Simulation summary

## Al2O3 [R-3c], temperature: 300
Boltzmann equation in PET-MAD, on a structure that the potential relaxed and DFT didn't results
MLIP-BTE ⟨κ_lat⟩ at room temperature: 31.24 W/(m K)
lattice thermal conductivity (LTC) along the highest-LTC direction, MLFF-based BTE, 300 K: 33.78 W/(m K)
lattice thermal conductivity along the least conductive direction at room temperature (BTE, machine-learned potential): 29.97 W/(m K)
ratio of largest to smallest principal lattice thermal conductivity at room temperature from the phonon Boltzmann equation with a machine-learnt potential: 1.13
κL,avg (300 K, isotopically pure, BTE, MLIP): 31.28 W/(m K)
average fractional linewidth Γ/ω at room temperature from the phonon BTE with an ML potential: 0.84 %
experiment: thermal conductivity = 30 W/(m K) (hexagonal)

## Ac2MnO5 [Pnma]
r2SCAN meta-GGA results
mean free path above which phonons carry half of the heat at room temperature (Boltzmann transport, r²SCAN): 8.4 nm
fractional four-phonon contribution to the inverse lifetime of heat-carrying phonons at room temperature from Boltzmann transport theory at the r2SCAN level: 10.7 %

## 3R-AgInO2
HSE06 hybrid DFT results
remark: or more
min[E_CB2(k) − E_CB1(k)] for k near the CBM (HSE06): 3 eV

## YAB (YAl3(BO3)4)
HSE06 hybrid DFT results
computed bandgap: 7.37 eV
experiment: optical gap = 7.5 eV (ultraviolet transmission cutoff)